Simulation summary

SCAN run on ordered Zn0.5Hg0.5Br2, isolated sheet, in-plane strain: +3.6%, biaxial (remark: doubtful) finished: conduction-band effective mass = 0.49 m₀
PBEsol run on AgInBr2 in R3m finished: formation energy from the elements = -0.46 eV per atom
PBEsol run on Al6Pt2NiRu3 in Cmmm finished: formation energy from the elements = -0.84 eV per atom
PW91 run on GaAlN2 in Pmn21, +1.5% biaxial strain in the (100) plane finished: calculated bandgap energy = 2.75 eV
r2SCAN run on NiFe4 in Fmmm finished: magnetization M = 2.23 Bohr magnetons per atom; vs measured: Fe0.8Ni0.2 (alloy): saturation moment per atom 2.22 μB
rev-vdW-DF2 run on ScGe2SbTe5 in P3m1, +1.6% uniaxial strain along [1-100] finished: calculated minimum direct band gap = 0.385 eV
PBEsol run on ZnBe3S2Se2 in R3m finished: unit-cell parameter a = 3.614 angstrom, lattice parameter c = 35.71 angstrom, mass per unit volume = 3.878 g cm⁻³, nearest-neighbor distance averaged over all atoms = 2.165 angstrom
SCAN run on ordered Sn0.25Ge0.5Si0.25O2 in Imm2 finished: calculated minimum direct band gap = 2.339 eV
r2SCAN run on In2Au in P-3m1 finished: electronic density of states near the Fermi level (within about 0.2 eV) = 0.364 states/eV per atom, ⟨vF⟩ = 11.55 10⁵ m/s, Voigt–Reuss–Hill shear modulus = 10.48 GPa, Hill Young's modulus EH = 29.24 GPa, c11 = 50.05 GPa, c12 = 35.43 GPa
r2SCAN run on scandium tantalate in I-4m2, -1.5% [100] uniaxial strain finished: calculated bandgap energy = 3.27 eV
PET-MAD-S 1.6 (machine-learned potential) run on PtNa2O3 in Fddd, (001) biaxial strain, ε = -1% finished: volume = 10.9 A^3/atom; vs measured: unstrained PtNa2O3 (Fddd): volume 11.17 Å³/atom (diffraction)
EAM (force field) run on AgTi in Pm-3m finished: c11 = 121.7 GPa, c12 = 125.7 GPa, c44 = 70.58 GPa